{"compound": "V2Sn2S7Se", "space_group": "P3m1", "system": "using the Nb2Sn2S7Se cell parameters", "method": "r2SCAN", "largest spin moment on one atom [μB]": 1.307}
{"compound": "D022 vanadium trialuminide", "method": "HISS", "density of states within about 0.2 eV of the Fermi level [states/eV per atom]": 0.134}
{"compound": "LaSO", "space_group": "Cmce", "system": "-3.6% biaxial (010) strain at constant perpendicular cell length", "method": "r2SCAN", "remark": "doubtful", "hole mass (harmonic mean over directions) [m_e]": 1.021}
{"compound": "Fe4PtPdNi2", "space_group": "Cmmm", "system": "pressure: 2.5 GPa", "method": "HSE03", "calculated band gap [eV]": 0.00}
{"compound": "kyanite (Al2SiO5)", "system": "ε_[100] = -2.4%, uniaxial", "method": "r2SCAN", "volume [Å³ per atom]": 9.0, "observed": "unstrained Al2SiO5 (P-1): volume = 9.17 Å³/atom (diffraction)"}
{"compound": "AgBi3O6", "space_group": "P2/m", "method": "r2SCAN", "energy of formation [eV per atom]": -1.01}
{"compound": "NaYSSe", "space_group": "R3m", "system": "+4.5% shear strain between [0001] and [1-100]", "method": "PBEsol", "onset of strong absorption (10 per μm) [eV]": 2.793, "reflectance at 589 nm [%]": 23.26, "refractive index at 589 nm": 2.863, "extinction coefficient at 589 nm": 0.000, "refractive index at 193 nm": 2.281, "extinction coefficient at 193 nm": 1.982}
{"compound": "PdPt4Ni3", "space_group": "I4/mmm", "system": "+1% (110) biaxial strain", "method": "r2SCAN", "remark": "doubtful", "volume [Å³ per atom]": 13.8}
{"compound": "Mg5Sn3", "space_group": "P4/mmm", "system": "using the Cd5Sn3 cell parameters", "method": "PBEsol", "bulk modulus [GPa]": 44}
{"compound": "Rb4CuAu3O8", "space_group": "Cm", "system": "pressure: 1 GPa", "method": "WC", "calculated band gap [eV]": 0.62}
{"compound": "In2Ga4Te5Se", "space_group": "Cm", "system": "+3% biaxial strain in the (010) plane", "method": "r²SCAN0", "calculated band gap [eV]": 2.39}
{"compound": "Ba2Cu4Sn3Bi", "space_group": "P-4m2", "method": "PET-OMat-S (machine-learned potential)", "energy of formation [eV per atom]": -0.32}
{"compound": "LiY2Cu2", "space_group": "P4/mbm", "system": "pressure: 8 GPa", "method": "mBEEF", "remark": "doubtful", "density of states within about 0.2 eV of the Fermi level [states/eV per atom]": 0.730}
{"compound": "elemental bismuth (Bi)", "space_group": "I4/mmm", "method": "r2SCAN", "volume [Å³ per atom]": 31.3, "observed": "Bi (R-3m): volume = 35.38 Å³/atom (diffraction)"}
{"compound": "vanadium(II) selenide (VSe)", "space_group": "P6_3/mmc", "system": "ε_[1-100] = +0.8%, uniaxial", "method": "LDA", "remark": "not the ground state", "density of states within about 0.2 eV of the Fermi level [states/eV per atom]": 1.085, "mean Fermi velocity [10⁵ m/s]": 2.239, "spin polarisation near the Fermi level [%]": 63.11, "largest spin moment on one atom [μB]": 2.756}
{"compound": "plutonium antimonide (PuSb)", "space_group": "P4/mmm", "method": "TM", "density of states within about 0.2 eV of the Fermi level [states/eV per atom]": 1.587, "mean Fermi velocity [10⁵ m/s]": 1.898, "spin polarisation near the Fermi level [%]": 74.06, "largest spin moment on one atom [μB]": 5.467, "energy relative to the Pm-3m structure [meV/atom]": -39.36, "observed": "PuSb (Fm-3m): ordered moment = 0.63 μB (for Pu)"}